Q: What does r2SCAN+U give for a random alloy of Co0.5Zn0.5TiO3 in R-3?
A: The volume is 10.3 Å³/atom.

Task: estimate the r2SCAN+rVV10 result for trigonal Nb3TeI4Cl3 in P3m1, No. 156.
Answer: volume 29.4 Å³/atom

Task: estimate the r2SCAN+rVV10 result for Sr2CuGa in R3m.
Answer: volume 32.7 Å³/atom

Q: What does r²SCAN give for a random solid solution of V0.25Ti0.75B2 in P6/mmm, No. 191?
A: The volume is 8.3 Å³/atom.

In experiments on Ag3PO4 (P-43n), the volume is 13.68 Å³/atom (diffraction).
Task: estimate the r²SCAN result for cubic silver orthophosphate.
Answer: volume 13.6 Å³/atom

Experimentally, InAs (F-43m) has a volume of 27.79 Å³/atom (diffraction).
Q: What does r2SCAN+rVV10 give for wurtzite indium arsenide?
A: The volume is 28.1 Å³/atom.

Task: estimate the r2SCAN+rVV10 result for a random solid solution of GeSe0.5S1.5 in Fdd2, No. 43.
Answer: volume 26.3 Å³/atom

Task: estimate the r2SCAN+rVV10 result for a random solid solution of Ga0.733Au0.267Sb in F-43m, No. 216 (remark: Its Au was calculated without spin, though such an ion may have a moment. In our three tests the state with spin was the lower, so these values may be a wrong state's).
Answer: volume 28.4 Å³/atom